According to DFT-PBEsol, trigonal Ce2O2S [P-3m1, no. 164] (+1% biaxial strain in the (0001) plane) has a maximum local spin moment of 0.786 μB, an elastic strain energy of 2.319 meV atom⁻¹ and an avg. in-plane stress (+ = tension) of 2.051 GPa.
At the DFT (LDA) level, monoclinic MnSn2O2Cl2 [C2/m, no. 12] (spins up-up-down) shows a maximum local spin moment of 4.154 μB and an energy difference ΔE with respect to the FM-initialised solution of -25.16 meV per Mn atom.
At the DFT-HSE06 level, rhombohedral SnB2VO6 [R-3, no. 148] (-2.4% uniaxial strain along [0001], other dimensions held) shows a maximum local spin moment of 1.000 μB, an elastic strain energy of 2.834 meV atom⁻¹ and a stress along the uniaxial loading direction (positive for tension) of -3.010 GPa.
According to DFT-r2SCAN, tetragonal Tl2NiSnTe4 [I-42m, no. 121] has a maximum local spin moment of 1.169 μB.
According to DFT-HSE06, FeTaNbO6 [Cm] (spins 120° spiral) has a maximum local spin moment of 3.687 μB and a total energy with respect to the ferromagnetically initialised state of 1.323 meV per Fe atom.
At the AK13 level, Ba2CuSi2O7 [P-421m] (at 2 GPa) shows a maximum local spin moment of 0.683 μB.
At the SCAN0 level, triclinic CuFeBr2I2 [P1, no. 1] (+2% biaxial strain in the (010) plane, other dimensions held) shows a maximum local spin moment of 3.979 μB.
According to r2SCAN+rVV10, tetragonal LaCrCl2F4 [I4/mmm, no. 139] (spins alternating (110) planes) has a maximum local spin moment of 2.531 μB and an energy difference ΔE relative to the ferromagnetically initialised solution of -1.21 meV per Cr atom.
According to PBEsol+U+SOC, VS2 [Pa-3] (spins parallel) has a maximum local spin moment of 2.539 μB and a maximum absolute m_orb over all atomic sites of 0.031 μB.
According to AM05, tetragonal MnReIr8 [P4/m, no. 83] (spins up-up-down) has a maximum local spin moment of 2.395 μB.
At the DFT-HSE06 level, monoclinic Ca2CoAlO6 [C2/m, no. 12] (on the lattice of Ca2IrAlO6) (remark: doubtful: the run may have ended in a false, metastable or unconverged electronic or spin state) shows a maximum local spin moment of 1.038 μB.
At the AM05+U level, monoclinic K2NiPbO4 [P2/m, no. 10] (spins ferromagnetic) shows a maximum local spin moment of 1.763 μB.
According to DFT-PBEsol, CsFe2P2 [I4/mmm] (on the lattice of CsFe2As2) (remark: doubtful) has a maximum local spin moment of 0.189 μB.
At the vdW-DF level, cubic FeBiO3 [Pm-3m, no. 221] (remark: not the ground state) shows a maximum local spin moment of 3.647 μB. As measured, FeBiO3 (R3c) has an ordered moment of 3.9 μB (for Fe, give or take 0.2, including the spin that spreads onto neighbouring oxygen, at 5 K, by inelastic neutron scattering, on a single crystal).
At the WC level, trigonal Ba2NiF6 [P-3m1, no. 164] shows a maximum local spin moment of 1.638 μB. When Ba2NiF6 (tetragonal, I4/mmm) is measured, the ordered moment is 1.9 μB (for Ni, 4.2 K).
According to DFT-r2SCAN, rhombohedral Na2ZnMnCl6 [R3, no. 146] (on the lattice of Na2CdMnCl6) has a maximum local spin moment of 4.425 μB.
According to AM05, cubic TiAg [Pm-3m, no. 221] (on the lattice of TiRu) has a maximum local spin moment of 0.305 μB.
According to WC, tetragonal K2MnCl4Br2 [I4/mmm, no. 139] (+2.4% uniaxial strain along [001]) has a maximum local spin moment of 2.936 μB.
At the PBEsol+U level, rhombohedral La2CoCrO6 [R-3, no. 148] shows a maximum local spin moment of 2.525 μB.
At the r2SCAN+rVV10 level, tetragonal NiNb2O6 [P42/mnm, no. 136] shows a maximum local spin moment of 1.669 μB.
At the DFT-r2SCAN level, orthorhombic KUCuS3 [Cmcm, no. 63] shows a maximum local spin moment of 2.093 μB.
According to PBE+U, hexagonal Eu2ReTc3 [P63/mmc, no. 194] has a maximum local spin moment of 6.650 μB.
At the HISS level, tetragonal SrYFe2O5 [P4/mmm, no. 123] shows a maximum local spin moment of 3.983 μB.
At the PBEsol+U level, cubic CmO2 [Fm-3m, no. 225] shows a maximum local spin moment of 6.455 μB.